{"compound": "CuPt-ordered InGaAs₂", "method": "RPBE", "total-energy difference E − E_P3m1 [meV atom⁻¹]": -10.75}
{"compound": "CuCo₇", "space_group": "Cmm2", "method": "DFT-PBE", "D_calc [g/cm^3]": 9.001, "⟨dNN⟩ [Å]": 2.474, "a-axis length [Å]": 5.001, "b lattice parameter [Å]": 8.097, "c-axis length [Å]": 4.339, "mean distance d_avg of the 12 nearest atoms from the Cu site [Å]": 2.500}
{"compound": "Ti₂Pb₃C₃Sn₂", "space_group": "P3m1", "method": "DFT-PBEsol", "E_form [eV per atom]": 1.03}
{"compound": "ReTcB₄", "space_group": "C2/m", "system": "-1.5% biaxial strain in the (001) plane", "method": "DFT-PBEsol", "cell volume per atom [Å³ per atom]": 8.7}
{"compound": "Hf₂ZrS₄Se₂", "system": "nanosheet, +1.6% uniaxial strain along a shortest lattice vector", "method": "HSE06@PBE", "theoretical energy gap [eV]": 1.99}
{"compound": "coloradoite (mercury telluride)", "system": "+1.6% uniaxial strain along [001]", "method": "DFT-PBEsol", "cell volume per atom [Å³ per atom]": 34.7, "measured": "unstrained HgTe (F-43m): volume = 33.85 Å³/atom (diffraction)"}
{"compound": "Ti₄AlInN₂", "space_group": "P6̄m2", "method": "DFT-PBEsol", "E_form [eV per atom]": -1.26}
{"compound": "wurtzite indium antimonide", "method": "DFT-PBE", "relative energy vs. the sphalerite-type polymorph [meV atom⁻¹]": 9.36}
{"compound": "Sc2InGaO6", "space_group": "R3", "method": "DFT-PBE", "theoretical energy gap [eV]": 3.09}
{"compound": "CoAgCu₂Al₆", "space_group": "P3m1", "system": "+0.8% uniaxial strain along [0001]", "method": "DFT-PBEsol", "cell volume per atom [Å³ per atom]": 14.9}
{"compound": "Ca₂LaTaO₆", "space_group": "Pmm2", "system": "at 2 GPa", "method": "mBJ", "remark": "doubtful", "effective mass of electrons [m0]": 1.82}
{"compound": "1T-PtSe2", "space_group": "P-3m1", "system": "-2.25% biaxial strain in the (0001) plane, other dimensions held", "method": "DFT (LDA)", "DOS within ~0.2 eV of EF [states/eV per atom]": 0.253, "mean Fermi velocity ⟨vF⟩ [10⁵ m/s]": 5.118, "elastic strain energy [meV atom⁻¹]": 19.01, "average of the two in-plane principal stresses (tension taken as positive) [GPa]": -6.909}
{"compound": "Y₃ScO₆", "space_group": "R3", "method": "DFT-PBEsol", "a-axis length [Å]": 5.646, "c-axis length [Å]": 14.69, "D_calc [g/cm^3]": 5.009, "⟨dNN⟩ [Å]": 2.157, "shortest O–neighbor distance in the first coordination shell [Å]": 2.094, "d_max from O to its first coordination shell [Å]": 2.340}
{"compound": "WIrO₆", "space_group": "P4/mmm", "system": "-0.5% biaxial strain in the (100) plane", "method": "DFT-PBE", "DOS within ~0.2 eV of EF [states/eV per atom]": 0.397, "elastic strain energy [meV atom⁻¹]": 0.906, "average of the two in-plane principal stresses (tension taken as positive) [GPa]": -2.021}
{"compound": "GeBiGa₃Te₇", "space_group": "P3m1", "system": "on the lattice of GeBiSb3Te7", "method": "r²SCAN+rVV10", "DOS within ~0.4 eV of EF [states/eV per atom]": 0.404}
{"compound": "Cs3KAg2Bi2", "space_group": "Pm", "method": "PET-OMat-S (machine-learned potential)", "E_form [eV per atom]": -0.32}